Relaxed structures from a DFT study of Cd on As's site in As2Se3 (C2/m)

They can include metastable forms and reference structures, such as a clean host or a free molecule. Learned potentials proposed many of the starting structures, and made any amorphous part.

A periodic cell (As19CdSe30, charge -1), relaxed in r2SCAN+rVV10:
50
Lattice="-0.8078 0 9.4708 6.8407 -9.333 0.0162 6.8407 9.333 0.0162" pbc="T T T"
Se 5.055 -5.535 0.293
Se 4.952 -1.881 0.298
Se 11.975 0.006 0.316
Se 4.95 1.887 0.303
Se 5.052 5.539 0.292
As 9.524 -3.755 1.286
As 9.526 3.759 1.287
As 2.683 -1.805 1.446
As 9.643 -0.001 1.355
As 2.685 1.81 1.451
Se 7.112 -3.633 2.692
Se 7.209 0.004 2.702
Se 7.111 3.634 2.689
Se 6.983 -7.355 2.828
Se 6.988 7.357 2.823
Se 3.658 0.005 2.984
Se 3.405 -3.719 3.233
Se 3.408 3.724 3.232
Se 10.387 -1.886 3.253
Se 10.385 1.888 3.255
As 7.956 -5.548 4.066
As 8.144 -1.844 4.097
As 8.142 1.847 4.1
As 7.953 5.549 4.066
Cd 1.316 0 4.287
As 4.812 -5.584 5.391
As 4.762 -1.851 5.384
As 11.603 0.007 5.385
As 4.759 1.857 5.385
As 4.823 5.587 5.393
Se 9.452 -3.695 6.295
Se 2.483 -1.839 6.255
Se 2.483 1.846 6.257
Se 9.442 3.703 6.297
Se 9.423 0.002 6.363
Se 5.802 -7.461 6.735
Se 5.753 -3.649 6.738
Se 5.747 0.003 6.732
Se 5.758 3.654 6.74
Se 5.802 7.47 6.735
As 3.28 -3.742 8.214
As 10.25 -1.866 8.199
As 3.239 0.002 8.188
As 10.247 1.872 8.192
As 3.278 3.741 8.211
Se 7.824 -5.504 9.178
Se 7.915 -1.819 9.217
Se 0.979 0 9.214
Se 7.915 1.822 9.217
Se 7.824 5.509 9.182

A periodic cell (As19CdSe30, charge +1), relaxed in r2SCAN+rVV10 with forces of up to 0.15 eV/Å left:
50
Lattice="-0.8078 0 9.4708 6.8407 -9.333 0.0162 6.8407 9.333 0.0162" pbc="T T T"
Se 5.103 -5.608 0.232
Se 5.041 -1.922 0.225
Se 11.918 -0.05 0.364
Se 5.079 5.594 0.405
Se 4.921 1.777 0.46
As 2.738 -1.922 1.042
As 9.544 -3.75 1.319
As 9.575 -0.064 1.346
As 9.551 3.755 1.345
As 2.46 1.828 1.356
Se 7.036 -3.559 2.524
Se 6.839 -7.184 2.596
Se 7.086 0.044 2.642
Se 7.229 3.807 2.749
Se 3.644 -3.746 3.23
Se 0.815 -1.37 3.2
Se 2.932 -0.235 3.181
Se 3.279 3.65 3.178
Se 10.236 -1.926 3.258
Se 10.32 1.835 3.296
As 7.815 -5.423 3.912
As 7.963 -1.797 4.029
As 8.038 1.912 4.053
As 8.398 5.671 4.372
Cd 0.789 0.824 4.82
As 4.791 -5.656 5.196
As 11.424 -0.128 5.326
As 4.859 -1.908 5.382
As 4.909 1.812 5.421
As 4.848 5.511 5.405
Se 2.6 -1.904 6.246
Se 9.439 3.666 6.232
Se 9.479 -3.818 6.384
Se 9.302 -0.097 6.381
Se 2.675 1.928 6.378
Se 5.751 -7.575 6.591
Se 5.822 -3.776 6.664
Se 5.899 3.629 6.731
Se 5.769 7.398 6.703
Se 5.822 -0.019 6.805
As 3.401 -3.848 8.008
As 10.202 -1.929 8.144
As 3.406 0.064 8.233
As 10.24 1.795 8.329
As 3.404 3.76 8.327
Se 7.887 -5.577 9.142
Se 1.014 -0.079 9.058
Se 7.9 5.435 9.054
Se 7.893 -1.878 9.198
Se 7.925 1.828 9.241

A periodic cell (As19CdSe30, charge -1), relaxed in r2SCAN+rVV10 with forces of up to 0.11 eV/Å left:
50
Lattice="-0.8078 0 9.4708 6.8407 -9.333 0.0162 6.8407 9.333 0.0162" pbc="T T T"
Se 5.01 -5.639 0.314
Se 11.812 0 0.349
Se 5.01 5.64 0.314
Se 5.066 -1.971 0.387
Se 5.067 1.971 0.388
As 9.494 -3.748 1.331
As 2.695 -1.832 1.321
As 9.489 0.002 1.264
As 2.696 1.834 1.321
As 9.495 3.744 1.332
Se 7.077 -3.78 2.714
Se 7.009 -0.001 2.682
Se 7.078 3.781 2.715
Se 7.131 -7.47 2.833
Se 7.132 7.467 2.833
Se 3.477 -3.799 3.223
Se 10.223 -1.851 3.161
Se 3.534 0 3.202
Se 10.224 1.849 3.161
Se 3.477 3.796 3.222
As 7.991 -1.87 4.042
As 7.99 1.868 4.041
As 8.117 -5.608 4.169
As 1.328 -0.001 4.172
As 8.118 5.607 4.172
As 4.795 -1.907 5.289
As 4.796 1.905 5.29
As 4.821 -5.604 5.405
As 11.69 0 5.427
As 4.821 5.604 5.402
Se 2.596 -1.896 6.213
Se 2.597 1.896 6.214
Se 9.447 -3.703 6.307
Se 9.445 -0.001 6.267
Se 9.445 3.7 6.306
Se 5.758 -0.002 6.618
Se 5.809 -3.725 6.726
Se 5.805 3.724 6.728
Se 5.789 -7.482 6.796
Se 5.79 7.48 6.793
As 10.143 -1.874 8.169
Cd 3.44 0 8.168
As 10.144 1.871 8.168
As 3.396 -3.746 8.27
As 3.395 3.744 8.271
Se 7.816 -1.889 9.14
Se 7.814 1.885 9.14
Se 7.87 -5.648 9.177
Se 7.872 5.644 9.178
Se 0.926 -0.002 9.351

A periodic cell (As19CdSe30, charge +1), relaxed in r2SCAN+rVV10:
50
Lattice="-0.8078 0 9.4708 6.8407 -9.333 0.0162 6.8407 9.333 0.0162" pbc="T T T"
Se 5.076 -5.527 0.341
Se 5.076 5.528 0.344
Se 5.005 -1.233 0.45
Se 5.006 1.22 0.448
Se 11.889 0.001 0.498
As 2.602 -1.732 1.341
As 9.538 0 1.326
As 2.601 1.727 1.341
As 9.595 -3.778 1.372
As 9.595 3.775 1.37
Se 7.09 -3.687 2.626
Se 7.09 3.683 2.625
Se 7.001 -7.398 2.753
Se 7.039 -0.002 2.768
Se 7 7.395 2.754
Se 3.462 -3.763 3.161
Se 3.234 -0.001 3.249
Se 3.462 3.758 3.159
Se 10.271 -1.874 3.336
Se 10.272 1.869 3.333
As 8.058 -5.561 4.056
As 7.993 -1.875 4.074
As 1.011 -0.004 4.118
As 7.994 1.87 4.072
As 8.058 5.556 4.055
As 4.863 -1.91 5.286
As 4.868 1.906 5.291
As 4.954 -5.598 5.405
As 11.741 -0.001 5.407
As 4.959 5.596 5.409
Se 2.551 -2.025 6.065
Se 2.555 2.025 6.068
Se 9.557 -0.002 6.409
Se 9.547 3.761 6.447
Se 9.549 -3.765 6.45
Se 5.942 -7.448 6.727
Se 5.894 -3.684 6.689
Se 5.61 -0.003 6.688
Se 5.897 3.681 6.695
Se 5.945 7.445 6.727
Cd 2.796 -0.001 7.751
As 3.322 -3.861 8.117
As 3.322 3.858 8.119
As 10.295 -1.819 8.285
As 10.295 1.815 8.283
Se 7.902 -5.546 9.149
Se 7.9 5.543 9.147
Se 7.969 -1.825 9.166
Se 7.967 1.82 9.168
Se 0.665 -0.004 9.379

A periodic cell (As19CdSe30, charge +1), relaxed in r2SCAN+rVV10 with forces of up to 0.14 eV/Å left:
50
Lattice="-0.8078 0 9.4708 6.8407 -9.333 0.0162 6.8407 9.333 0.0162" pbc="T T T"
Se 5 -5.602 0.24
Se 5.005 5.641 0.25
Se 4.869 1.981 0.449
Se 4.891 -1.908 0.468
As 9.151 0.038 1.075
As 9.338 3.66 1.1
As 9.326 -3.595 1.153
As 2.539 -1.939 1.541
As 2.527 2.011 1.516
Se 7.28 0.04 2.683
Se 7.126 -3.643 2.821
Se 7.1 3.702 2.788
Se 7.027 -7.411 2.945
Se 7.035 7.439 2.929
Se 3.389 -3.72 3.226
Se 3.372 0.015 3.176
Se 3.388 3.758 3.201
Se 10.427 -1.871 3.267
Se 10.413 1.966 3.287
As 8.064 -5.537 4.25
As 8.234 -1.898 4.236
As 8.158 1.937 4.17
As 8.045 5.582 4.226
As 1.247 0.036 4.306
As 11.283 0.096 4.741
As 4.813 -5.412 5.323
As 4.734 1.883 5.343
As 4.807 5.486 5.316
As 4.755 -1.842 5.358
Se 9.437 -3.667 6.248
Se 2.522 -1.844 6.248
Se 9.415 0.029 6.159
Se 2.491 1.878 6.221
Se 9.462 3.727 6.308
Se 5.72 -7.313 6.62
Se 5.789 7.314 6.633
Se 5.737 0.031 6.676
Se 5.737 -3.587 6.823
Se 5.695 3.629 6.793
As 10.532 1.93 7.936
As 10.64 -1.854 7.968
Cd 3.361 0.024 8.172
As 3.377 -3.669 8.312
As 3.348 3.752 8.315
Se 7.603 -1.796 9.134
Se 7.592 1.867 9.099
Se 7.736 -5.484 9.238
Se 7.756 5.536 9.211
Se 0.539 -0.008 9.404
Se 11.885 0.003 9.419

A periodic cell (As19CdSe30, charge -1), relaxed in r2SCAN+rVV10 with forces of up to 0.11 eV/Å left:
50
Lattice="-0.8078 0 9.4708 6.8407 -9.333 0.0162 6.8407 9.333 0.0162" pbc="T T T"
Se 5 -5.628 0.306
Se 4.996 5.672 0.296
Se 5.084 -1.983 0.409
Se 11.797 0.019 0.358
Se 5.074 2.033 0.384
As 9.478 -3.71 1.338
As 2.712 -1.815 1.31
As 9.471 0.024 1.276
As 2.698 1.856 1.302
As 9.489 3.751 1.332
Se 7.075 -3.756 2.722
Se 6.991 0.026 2.676
Se 7.068 3.808 2.71
Se 7.145 -7.437 2.842
Se 7.143 7.475 2.832
Se 3.492 -3.781 3.238
Se 10.215 -1.814 3.153
Se 3.544 0.018 3.209
Se 10.215 1.865 3.154
Se 3.498 3.825 3.231
As 7.985 -1.845 4.04
As 7.979 1.889 4.029
As 8.145 -5.587 4.203
As 1.32 0.019 4.165
As 8.127 5.626 4.188
As 4.78 -1.898 5.249
As 4.775 1.943 5.246
As 4.83 -5.586 5.419
As 4.81 5.635 5.406
As 11.697 0.024 5.462
Se 2.598 -1.861 6.216
Se 2.587 1.905 6.204
Se 9.422 -3.661 6.291
Se 9.438 0.029 6.25
Se 9.442 3.717 6.308
Se 5.774 0.028 6.556
Se 5.819 -3.709 6.711
Se 5.796 3.756 6.711
Se 5.81 -7.462 6.81
Se 5.797 7.503 6.805
As 3.398 -3.73 8.243
As 10.135 -1.837 8.173
Cd 3.561 0.013 8.191
As 10.144 1.885 8.163
As 3.383 3.78 8.238
Se 7.804 -1.867 9.137
Se 7.814 1.92 9.132
Se 7.86 -5.621 9.184
Se 7.881 5.665 9.169
Se 0.992 0.02 9.322

A periodic cell (As39CdSe60, charge -1), relaxed in r2SCAN+rVV10:
100
Lattice="-13.6814 0 -0.0324 -6.0329 9.333 -9.487 -6.0329 -9.333 -9.487" pbc="T T T"
Se -13.876 0.002 -18.662
As -16.204 0.005 -17.691
Se -11.793 -1.863 -16.167
Se -18.662 0.002 -16.249
Se -11.793 1.865 -16.168
Se -15.42 -1.86 -15.824
Se -22.224 0.002 -15.841
Se -15.42 1.865 -15.825
As -17.649 -1.861 -14.881
As -17.649 1.863 -14.882
As -10.794 -3.738 -14.818
As -10.737 0.001 -14.77
As -10.797 3.738 -14.82
As -20.921 -1.897 -13.73
As -20.918 1.9 -13.729
As -14.095 -3.734 -13.618
As -14.052 0 -13.589
As -14.092 3.732 -13.616
Se -9.453 -1.892 -12.768
Se -9.449 1.892 -12.767
Se -9.49 -5.621 -12.679
Se -16.322 -3.715 -12.663
Se -16.304 0.001 -12.691
Se -16.32 3.715 -12.662
Se -9.488 5.619 -12.675
Se -19.921 0 -12.389
Se -19.918 -3.73 -12.283
Se -19.914 3.732 -12.283
Se -13.093 -5.596 -12.244
Se -13.072 -1.864 -12.219
Se -13.07 1.864 -12.219
Se -13.091 5.593 -12.242
As -8.73 -7.461 -10.811
As -15.556 -5.593 -10.802
As -15.554 -1.864 -10.804
Cd -8.628 0 -10.833
As -15.553 1.861 -10.802
As -15.554 5.588 -10.802
As -8.729 7.457 -10.81
As -8.664 -3.719 -10.728
As -8.663 3.717 -10.727
Se -17.898 -1.866 -9.865
Se -17.898 1.866 -9.865
Se -11.059 -7.455 -9.812
Se -17.893 -5.603 -9.837
Se -11.039 -3.709 -9.813
Se -11.037 3.71 -9.813
Se -17.891 5.603 -9.837
Se -11.058 7.455 -9.81
Se -11.151 0.001 -9.687
Se -14.684 -7.464 -9.181
Se -7.837 -5.609 -9.177
Se -14.694 -3.729 -9.168
Se -14.692 3.728 -9.168
Se -7.837 5.609 -9.176
Se -14.683 7.463 -9.18
Se -7.827 -1.963 -9.104
Se -14.71 0 -9.143
Se -7.826 1.962 -9.101
As -17.03 -7.455 -8.19
As -10.182 -5.576 -8.166
As -17.044 -3.717 -8.2
As -10.193 -1.826 -8.2
As -17.044 0.001 -8.213
As -10.194 1.828 -8.2
As -17.043 3.721 -8.2
As -10.18 5.584 -8.164
As -17.029 7.461 -8.189
Se -12.621 -5.597 -6.76
Se -12.619 5.6 -6.759
Se -5.799 -3.74 -6.733
Se -12.639 -1.875 -6.715
Se -5.835 0 -6.735
Se -12.639 1.877 -6.714
Se -5.798 3.741 -6.732
Se -16.226 -5.569 -6.356
Se -16.261 -1.857 -6.356
Se -16.26 1.856 -6.356
Se -16.224 5.571 -6.356
Se -9.398 -3.758 -6.264
Se -9.385 0.001 -6.304
Se -9.397 3.759 -6.261
As -4.816 -1.869 -5.373
As -11.626 0.001 -5.37
As -4.814 1.869 -5.371
As -11.628 -3.737 -5.35
As -11.627 3.739 -5.348
As -14.903 -3.728 -4.133
As -8.073 -1.873 -4.128
As -14.907 0 -4.13
As -8.075 1.871 -4.129
As -14.904 3.727 -4.134
Se -10.302 -1.874 -3.183
Se -3.467 -0.002 -3.181
Se -10.305 1.871 -3.183
Se -13.903 -1.861 -2.755
Se -7.068 -0.001 -2.753
Se -13.904 1.859 -2.755
As -9.52 -0.003 -1.312
Se -11.858 0 -0.328

A periodic cell (As39CdSe60, charge +1), relaxed in r2SCAN+rVV10:
100
Lattice="-13.6814 0 -0.0324 -6.0329 9.333 -9.487 -6.0329 -9.333 -9.487" pbc="T T T"
Se -13.846 0 -18.573
As -16.234 0.007 -17.615
Se -18.644 0.004 -16.253
Se -11.859 -1.88 -16.243
Se -11.861 1.884 -16.245
Se -22.287 0.001 -15.879
Se -15.426 -1.879 -15.8
Se -15.425 1.885 -15.802
As -10.906 -3.764 -14.935
As -17.659 -1.868 -14.854
As -10.818 0.002 -14.861
As -17.658 1.873 -14.856
As -10.909 3.767 -14.936
As -20.923 -1.886 -13.76
As -20.918 1.885 -13.756
As -14.078 -3.741 -13.597
As -14.062 0.001 -13.591
As -14.075 3.741 -13.59
Se -9.532 -1.988 -12.897
Se -9.528 1.989 -12.896
Se -16.318 -3.713 -12.664
Se -16.311 0.001 -12.694
Se -16.316 3.714 -12.664
Se -9.444 -5.533 -12.521
Se -9.439 5.526 -12.519
Se -20.067 -0.002 -12.361
Se -19.892 -3.7 -12.333
Se -19.885 3.697 -12.331
Se -13.093 -5.602 -12.206
Se -13.073 -1.86 -12.223
Se -13.071 1.862 -12.22
Se -13.09 5.601 -12.199
Cd -9.236 0 -11.167
As -15.556 -5.585 -10.784
As -8.795 -3.824 -10.85
As -15.564 -1.867 -10.807
As -15.562 1.864 -10.803
As -8.8 3.818 -10.848
As -15.554 5.579 -10.784
As -8.683 -7.507 -10.692
As -8.678 7.497 -10.685
Se -17.907 -1.832 -9.866
Se -17.908 1.833 -9.865
Se -11.027 -7.456 -9.769
Se -17.906 -5.555 -9.83
Se -11.05 -3.713 -9.831
Se -11.048 3.718 -9.833
Se -17.907 5.555 -9.831
Se -11.023 7.456 -9.766
Se -11.399 0.001 -9.569
Se -14.704 -7.458 -9.168
Se -14.694 -3.723 -9.167
Se -14.693 3.726 -9.168
Se -14.702 7.459 -9.168
Se -7.84 -5.532 -9.144
Se -14.754 0.001 -9.114
Se -7.84 5.534 -9.139
Se -7.865 -1.229 -8.999
Se -7.863 1.214 -9.002
As -17.053 -7.453 -8.215
As -17.043 -3.711 -8.198
As -17.061 0.002 -8.229
As -17.049 3.716 -8.199
As -17.052 7.458 -8.214
As -10.166 -5.56 -8.119
As -10.29 -1.739 -8.116
As -10.284 1.732 -8.112
As -10.167 5.568 -8.118
Se -5.847 -3.65 -6.822
Se -5.845 3.651 -6.826
Se -12.615 -5.583 -6.736
Se -12.682 -1.907 -6.677
Se -12.677 1.909 -6.679
Se -12.614 5.585 -6.731
Se -5.87 0 -6.601
Se -16.298 -5.55 -6.38
Se -16.297 5.552 -6.38
Se -9.378 -3.718 -6.268
Se -16.278 -1.861 -6.261
Se -16.276 1.86 -6.261
Se -9.37 3.721 -6.262
Se -9.588 0.001 -6.209
As -4.845 -1.879 -5.352
As -4.844 1.879 -5.353
As -11.602 -3.753 -5.319
As -11.8 0.001 -5.267
As -11.595 3.753 -5.319
As -14.843 -3.737 -4.115
As -8.057 -1.87 -4.062
As -14.914 -0.003 -4.1
As -8.064 1.872 -4.067
As -14.848 3.732 -4.12
Se -10.308 -1.873 -3.165
Se -10.312 1.872 -3.162
Se -3.443 -0.003 -3.074
Se -13.868 -1.885 -2.75
Se -13.871 1.881 -2.753
Se -7.072 0.001 -2.682
As -9.533 -0.003 -1.306
Se -11.887 0 -0.345

A periodic cell (As39CdSe60, charge -1), relaxed in r2SCAN+rVV10:
100
Lattice="-13.6814 0 -0.0324 -6.0329 9.333 -9.487 -6.0329 -9.333 -9.487" pbc="T T T"
Se -13.859 0.004 -18.665
As -16.197 0.006 -17.697
Se -18.654 0.004 -16.274
Se -11.794 -1.864 -16.188
Se -11.783 1.869 -16.171
Se -22.229 -0.006 -15.852
Se -15.425 -1.865 -15.834
Se -15.421 1.861 -15.833
As -17.652 -1.857 -14.903
As -17.648 1.868 -14.901
As -10.792 -3.731 -14.838
As -10.742 -0.002 -14.798
As -10.763 3.734 -14.816
As -20.914 -1.904 -13.734
As -20.913 1.9 -13.738
As -14.091 -3.738 -13.614
As -14.048 -0.003 -13.591
As -14.08 3.733 -13.609
Se -9.435 -1.885 -12.767
Se -9.439 1.882 -12.774
Se -9.472 -5.614 -12.676
Se -16.314 -3.719 -12.661
Se -16.291 -0.001 -12.692
Se -16.306 3.722 -12.666
Se -9.468 5.624 -12.684
Se -19.905 -0.003 -12.405
Se -19.908 -3.737 -12.282
Se -19.9 3.729 -12.292
Se -13.089 -5.594 -12.239
Se -13.073 -1.869 -12.222
Se -13.063 1.864 -12.223
Se -13.08 5.598 -12.237
As -8.711 -7.459 -10.81
As -15.547 -5.594 -10.803
As -15.542 -1.867 -10.808
Cd -8.567 -0.006 -10.822
As -15.539 1.858 -10.812
As -15.544 5.591 -10.81
As -8.711 7.466 -10.806
As -8.651 -3.722 -10.74
As -8.652 3.724 -10.742
Se -17.893 -1.87 -9.859
Se -17.888 1.863 -9.87
Se -11.044 -7.455 -9.815
Se -17.888 -5.608 -9.838
Se -11.027 -3.714 -9.819
Se -11.025 3.712 -9.825
Se -17.887 5.602 -9.847
Se -11.045 7.456 -9.818
Se -11.114 0.003 -9.7
Se -14.673 -7.461 -9.183
Se -7.822 -5.612 -9.181
Se -14.679 -3.725 -9.179
Se -14.691 0.002 -9.16
Se -14.683 3.73 -9.181
Se -7.824 5.62 -9.18
Se -14.675 7.467 -9.184
Se -7.804 -1.971 -9.097
Se -7.809 1.976 -9.112
As -17.019 -7.455 -8.198
As -10.166 -5.572 -8.179
As -17.034 -3.717 -8.208
As -10.174 -1.823 -8.211
As -17.031 0.004 -8.223
As -10.178 1.83 -8.215
As -17.036 3.721 -8.216
As -10.17 5.583 -8.178
As -17.023 7.46 -8.204
Se -12.61 -5.594 -6.78
Se -5.816 -0.001 -6.752
Se -12.616 5.601 -6.78
Se -5.78 -3.742 -6.726
Se -12.632 -1.871 -6.744
Se -12.632 1.873 -6.747
Se -5.789 3.744 -6.74
Se -16.206 -5.575 -6.364
Se -16.251 -1.854 -6.368
Se -16.252 1.858 -6.368
Se -16.228 5.571 -6.371
Se -9.402 -3.751 -6.28
Se -9.381 0 -6.321
Se -9.404 3.755 -6.278
As -11.63 -3.729 -5.374
As -4.798 -1.866 -5.383
As -11.623 0.006 -5.404
As -4.8 1.871 -5.391
As -11.63 3.739 -5.378
As -14.883 -3.722 -4.128
As -8.053 -1.87 -4.12
As -14.888 0 -4.121
As -8.057 1.869 -4.122
As -14.889 3.723 -4.129
Se -10.28 -1.865 -3.186
Se -3.442 0.006 -3.184
Se -10.283 1.872 -3.186
Se -13.887 -1.856 -2.747
Se -7.057 0.003 -2.747
Se -13.89 1.863 -2.748
As -9.511 -0.001 -1.316
Se -11.852 0.003 -0.337

A periodic cell (As19CdSe30, charge +1), relaxed in r2SCAN+rVV10 with forces of up to 0.12 eV/Å left:
50
Lattice="-0.8078 0 9.4708 6.8407 -9.333 0.0162 6.8407 9.333 0.0162" pbc="T T T"
Se 4.559 -1.643 0.143
Se 4.889 -5.523 0.27
Se 4.982 5.697 0.328
Se 11.841 0.031 0.353
Se 5.264 2.198 0.724
As 9.446 -3.669 1.232
As 9.49 -0.021 1.342
As 2.935 1.895 1.406
As 9.385 3.656 1.357
As 2.355 -2.061 1.613
Se 6.98 -3.784 2.59
Se 7.028 -0.061 2.611
Se 7.082 -7.495 2.789
Se 7.085 3.734 2.863
Se 7.056 7.425 2.997
Se 10.171 -1.927 3.183
Se 3.466 -0.049 3.237
Se 10.245 1.778 3.168
Se 3.385 3.749 3.169
Se 3.467 -3.865 3.254
As 7.899 -1.926 3.963
As 7.952 -5.636 4.073
As 8.018 1.806 4.072
As 1.284 0.068 4.278
As 8.196 5.534 4.442
As 4.784 1.944 5.104
As 4.714 -1.997 5.221
As 4.791 -5.611 5.446
As 4.906 5.623 5.446
As 11.739 0.001 5.488
Se 2.509 -1.878 6.13
Se 2.634 1.87 6.175
Se 9.333 3.628 6.24
Se 5.935 -0.024 6.305
Se 9.476 -0.029 6.28
Se 9.513 -3.751 6.384
Se 5.883 3.698 6.621
Se 5.801 -7.467 6.833
Se 5.643 -3.746 6.809
Se 5.856 7.493 6.851
As 3.084 -3.785 8.128
Cd 4.262 0.655 8.14
As 10.177 -1.813 8.153
As 3.399 3.89 8.216
As 10.152 1.808 8.253
Se 7.957 -5.662 9.128
Se 7.827 -1.873 9.092
Se 1.76 -0.366 9.085
Se 7.808 1.805 9.178
Se 7.63 5.514 9.301

A periodic cell (As19CdSe30, charge +1), relaxed in HSE06:
50
Lattice="-0.8078 0 9.4708 6.8407 -9.333 0.0162 6.8407 9.333 0.0162" pbc="T T T"
Se 5.054 -5.543 0.335
Se 5.054 5.543 0.339
Se 4.971 -1.208 0.467
Se 11.876 0.001 0.478
Se 4.972 1.198 0.466
As 9.55 0 1.332
As 9.605 -3.787 1.39
As 2.617 -1.717 1.367
As 2.616 1.713 1.366
As 9.605 3.784 1.387
Se 7.101 -3.694 2.638
Se 7.101 3.69 2.636
Se 7.021 -7.417 2.776
Se 7.057 -0.002 2.762
Se 7.019 7.412 2.778
Se 3.451 -3.774 3.171
Se 3.243 -0.001 3.249
Se 3.451 3.77 3.168
Se 10.272 -1.882 3.32
Se 10.273 1.876 3.318
As 8.057 -5.567 4.052
As 8.007 -1.881 4.06
As 1.035 -0.004 4.137
As 8.009 1.877 4.058
As 8.056 5.561 4.052
As 4.853 -1.908 5.282
As 4.857 1.905 5.287
As 4.927 -5.6 5.394
As 11.735 -0.001 5.42
As 4.932 5.596 5.397
Se 2.563 -2.03 6.043
Se 2.566 2.03 6.046
Se 9.562 -0.002 6.411
Se 9.544 3.767 6.447
Se 9.546 -3.771 6.45
Se 5.89 -3.698 6.645
Se 5.921 -7.441 6.698
Se 5.596 -0.003 6.683
Se 5.894 3.695 6.651
Se 5.924 7.438 6.698
Cd 2.768 -0.001 7.728
As 3.316 -3.895 8.111
As 3.316 3.891 8.112
As 10.282 -1.81 8.29
As 10.281 1.805 8.287
Se 7.936 -5.551 9.165
Se 7.992 -1.82 9.18
Se 7.991 1.815 9.181
Se 7.935 5.547 9.165
Se 0.682 -0.003 9.422

A periodic cell (As19CdSe30, charge -1), relaxed in HSE06:
50
Lattice="-0.8078 0 9.4708 6.8407 -9.333 0.0162 6.8407 9.333 0.0162" pbc="T T T"
Se 4.981 -5.629 0.29
Se 11.783 0.001 0.334
Se 4.98 5.63 0.291
Se 5.035 -1.983 0.375
Se 5.035 1.984 0.376
As 2.704 -1.84 1.334
As 9.502 0.001 1.268
As 2.704 1.84 1.334
As 9.515 -3.727 1.351
As 9.516 3.727 1.352
Se 7.098 -3.756 2.724
Se 7.026 0 2.714
Se 7.099 3.755 2.725
Se 7.154 -7.461 2.847
Se 7.154 7.458 2.848
Se 3.472 -3.817 3.236
Se 10.236 -1.837 3.163
Se 3.527 -0.001 3.208
Se 10.238 1.835 3.161
Se 3.469 3.815 3.234
As 8.015 -1.862 4.04
As 8.016 1.86 4.04
As 8.112 -5.593 4.166
As 1.329 -0.001 4.17
As 8.114 5.591 4.168
As 4.8 -1.913 5.275
As 4.801 1.911 5.276
As 4.803 -5.612 5.41
As 4.804 5.611 5.41
As 11.678 -0.001 5.451
Se 2.602 -1.904 6.177
Se 2.603 1.904 6.178
Se 9.433 -3.689 6.306
Se 9.441 -0.001 6.279
Se 9.432 3.688 6.307
Se 5.735 -0.001 6.591
Se 5.788 -3.735 6.702
Se 5.787 3.733 6.704
Se 5.782 -7.481 6.779
Se 5.784 7.478 6.779
Cd 3.412 -0.001 8.139
As 10.132 -1.873 8.159
As 10.133 1.869 8.159
As 3.379 -3.736 8.266
As 3.379 3.734 8.265
Se 7.893 -5.639 9.214
Se 7.849 -1.889 9.154
Se 7.85 1.886 9.155
Se 7.894 5.636 9.214
Se 0.957 -0.002 9.379

A periodic cell (As19CdSe30, net moment 1 μB), relaxed in HSE06:
50
Lattice="-0.8078 0 9.4708 6.8407 -9.333 0.0162 6.8407 9.333 0.0162" pbc="T T T"
Se 4.978 -5.632 0.271
Se 11.784 0 0.332
Se 4.975 5.633 0.271
Se 5.027 -1.983 0.364
Se 5.025 1.984 0.366
As 9.512 -3.727 1.332
As 2.704 -1.846 1.336
As 9.499 -0.002 1.261
As 2.696 1.84 1.337
As 9.509 3.72 1.329
Se 7.087 -3.758 2.707
Se 7.002 -0.003 2.692
Se 7.088 3.753 2.706
Se 7.149 -7.452 2.829
Se 7.158 7.443 2.825
Se 10.213 -1.845 3.139
Se 10.214 1.841 3.14
Se 3.461 -3.809 3.216
Se 3.503 -0.008 3.183
Se 3.459 3.809 3.213
As 7.988 -1.86 4.019
As 7.987 1.854 4.019
As 8.106 -5.583 4.15
As 1.303 -0.003 4.151
As 8.108 5.577 4.153
As 4.823 -1.912 5.312
As 4.83 1.911 5.313
As 4.831 -5.611 5.441
As 4.829 5.61 5.435
As 11.719 0 5.464
Se 2.614 -1.901 6.187
Se 9.47 0 6.248
Se 2.619 1.899 6.183
Se 9.45 -3.68 6.3
Se 9.453 3.68 6.301
Se 5.749 -0.002 6.625
Se 5.788 3.734 6.746
Se 5.806 -7.479 6.801
Se 5.784 -3.732 6.752
Se 5.805 7.474 6.796
As 10.137 -1.869 8.146
Cd 3.394 0.002 8.143
As 10.143 1.864 8.151
As 3.36 -3.738 8.253
As 3.358 3.733 8.256
Se 7.851 -1.897 9.143
Se 7.849 1.896 9.147
Se 7.875 -5.65 9.211
Se 7.876 5.641 9.212
Se 0.93 -0.009 9.393

A periodic cell (As19CdSe30, charge +1), relaxed in DD-RSH-CAM:
50
Lattice="-0.8078 0 9.4708 6.8407 -9.333 0.0162 6.8407 9.333 0.0162" pbc="T T T"
Se 5.061 -5.539 0.327
Se 5.061 5.539 0.331
Se 4.985 -1.214 0.475
Se 11.885 0.001 0.476
Se 4.987 1.203 0.475
As 9.554 0 1.332
As 9.601 -3.781 1.384
As 2.613 -1.724 1.372
As 2.613 1.72 1.372
As 9.601 3.779 1.381
Se 7.107 -3.691 2.631
Se 7.107 3.687 2.629
Se 7.025 -7.41 2.773
Se 7.059 -0.002 2.76
Se 7.023 7.406 2.774
Se 3.46 -3.772 3.17
Se 3.459 3.768 3.167
Se 10.279 -1.881 3.329
Se 3.244 -0.001 3.258
Se 10.28 1.876 3.327
As 8.061 -5.565 4.062
As 8.005 -1.879 4.069
As 1.034 -0.004 4.145
As 8.006 1.875 4.067
As 8.06 5.559 4.062
As 4.846 -1.91 5.269
As 4.851 1.907 5.275
As 4.926 -5.601 5.385
As 11.732 -0.001 5.412
As 4.931 5.598 5.389
Se 2.547 -2.036 6.038
Se 2.551 2.037 6.041
Se 9.542 -3.767 6.446
Se 9.554 -0.002 6.407
Se 9.539 3.763 6.443
Se 5.918 -7.44 6.703
Se 5.878 -3.692 6.652
Se 5.589 -0.003 6.677
Se 5.881 3.689 6.658
Se 5.922 7.437 6.703
Cd 2.782 -0.001 7.742
As 3.319 -3.882 8.107
As 3.319 3.878 8.109
As 10.29 -1.816 8.283
As 10.289 1.811 8.28
Se 7.926 -5.554 9.17
Se 7.989 -1.822 9.18
Se 7.987 1.817 9.182
Se 7.926 5.549 9.17
Se 0.673 -0.004 9.427
